First-principles data

| formula | symmetry | functional | remark | calculated band gap [eV] | experimental value |
|---|---|---|---|---|---|
| CoNb$_2$O$_6$ | P4$_2$/mnm, tetragonal | HSE06 | - | 3.1 | - |
| Mn2CoGa | Fm-3m | r²SCAN | - | 0.0 | Mn2CoGa (F-43m): band gap = 0 eV (metallic, no gap) |
| AgAl3As2Se2 | P-4m2 | GW (G0W0 from HSE06) | - | 2.6 | - |
| tetragonal BaO$_2$ | I4/mmm, tetragonal | HSE06 | - | 3.8 | - |
| chalcopyrite MgGeAs$_2$ | - | an optimally tuned hybrid with spin-orbit coupling | - | 1.6 | - |
| orthorhombic perovskite BiInO$_3$ | Pna2$_1$, orthorhombic | HSE06 | - | 4.2 | - |
| Ba$_5$IrAu$_2$ | C2/c, monoclinic | HSE06 | - | 0.0 | - |
| Bi3ScO6 | Ia-3 | HSE06 | - | 3.2 | - |
| V$_3$Si$_2$O$_8$ | Pc, monoclinic | r2SCAN+U | - | 0.6 | - |
| GaAlSb$_2$ | R3m, rhombohedral | G0W0 with spin-orbit coupling | - | 1.0 | - |
| In$_2$GeTe | I$\bar{4}$2d, tetragonal | HSE06 | - | 0.4 | - |
| β-zinc tetraborate | - | HSE06 | - | 7.7 | - |
| double perovskite Ba$_2$InTaO$_6$ | - | HSE06 | - | 5.9 | - |
| Ca$_2$ZrSi$_4$O$_{12}$ | P2$_1$/m, monoclinic | HSE06 | - | 6.7 | - |
| Mn3PaO6 | P1 | HSE06 | - | 2.6 | - |
| Cd$_8$Te$_7$S | F$\bar{4}$3m, cubic | HSE06 | - | 1.3 | - |
| AlNb$_3$O$_9$ | P$\bar{6}$c2, hexagonal | GW (G0W0 from HSE06) | - | 7.0 | - |
| TlInSe$_2$ | R$\bar{3}$m, rhombohedral | r2SCAN+rVV10 | - | 0.2 | TlInSe2 (I4/mcm): band gap = 1.2 eV (indirect) |
| Ti$_3$TlBi$_5$ | P6/mmm, hexagonal | r2SCAN+rVV10 | - | 0.0 | - |
| Ca2TiO4 | I4/mmm | HSE06 | - | 3.4 | - |
| Cd$_2$MnTe$_3$ | P3m1, trigonal | HSE06 | - | 2.0 | - |
| periclase (MgO) | - | HSE06 | - | 6.6 | band gap = 7.83 eV |
| L12 ZrRh$_3$ | - | r²SCAN | - | 0.0 | - |
| MgGaAlSe$_4$ | I$\bar{4}$, tetragonal | HSE06 | - | 3.3 | - |
| SiAs4S8 | F-43m | HSE06 | - | 1.6 | - |
| CaB$_2$C$_4$ | Amm2, orthorhombic | HSE06 | - | 0.3 | - |
| Li$_2$Cr$_4$Si$_4$O$_{13}$ | P$\bar{1}$, triclinic | r2SCAN+U | - | 2.5 | - |
| CaZn$_2$Sb$_2$ | P$\bar{3}$m1, trigonal | HSEsol | - | 0.4 | band gap = 0.26 eV (polycrystal, thermal gap from the Seebeck maximum) |
| RbSeS$_4$ | P$\bar{1}$, triclinic | HSE06 | - | 1.8 | - |
| SrCa(CO$_3$)$_2$ | Pmc2$_1$, orthorhombic | HSE06 | - | 6.3 | - |
| BiGaSe3 | P21/m | HSE06 | - | 1.0 | - |
| Li$_3$TbTe$_3$ | R$\bar{3}$, rhombohedral | GW (G0W0 from HSE06) | 4f levels left out | 3.3 | - |